Simulation summary

## Cu$_4$PtPdCo$_2$ in P4mm, -0.75% equibiaxial strain in (001)
MACE-MPA-0 (machine-learned potential) results
energy relative to the unstrained cell: 0.747 meV/atom
mean in-plane stress, positive in tension: -1.279 GPa

## ZnAgLuP$_2$ in P3m1
PBEsol results
remark: without LO-TO splitting
highest zone-center phonon: 307 cm⁻¹

## BiCuOTe in P4/nmm, -1% equibiaxial strain in (001)
r2SCAN results
energy relative to the unstrained cell: 1.842 meV/atom
mean in-plane stress, positive in tension: -1.398 GPa

## Zn3CdSO3 in Pm, no. 6, -0.75% equibiaxial strain in (001)
PET-OMat-S (machine-learned potential) results
lowest optical phonon at the zone centre (negative if imaginary): 41.89 cm⁻¹

## Al$_6$CuRu$_2$ in C2/m
PBE results
density of states within about 0.2 eV of the Fermi level: 0.222 states/eV per atom

## tetragonal ZrO$_2$
SevenNet-0 (machine-learned potential) results
bulk modulus: 152 GPa
measured: ZrO2 (P21/c): bulk modulus = 159 GPa (powder, 298 K, synchrotron X-ray diffraction under hydrostatic pressure)

## BiCl$_3$, freestanding sheet, in-plane strain: +2.4%, biaxial
PBEsol+D3 results
ionization energy: 7.7 eV

## SnCdO2 in P4mm
HSE06@PBE results
computed band gap: 1.2 eV

## InKH2O2 in C2
PBEsol results
mean distance from the K site to its 2 nearest neighbours: 2.690 Å

## Ga$_4$PN$_3$ in P-43m, using the Ga$_4$AsN$_3$ cell parameters
GFN1-xTB (tight binding) results
bulk modulus: 85 GPa

## Zn$_{15}$ZrEu$_4$ in R-3m
PBE+U results
lattice constant a: 6.146 Å
lattice constant c: 38.93 Å

## Si$_3$C in P3m1
PBEsol results
volume: 15 Å³ per atom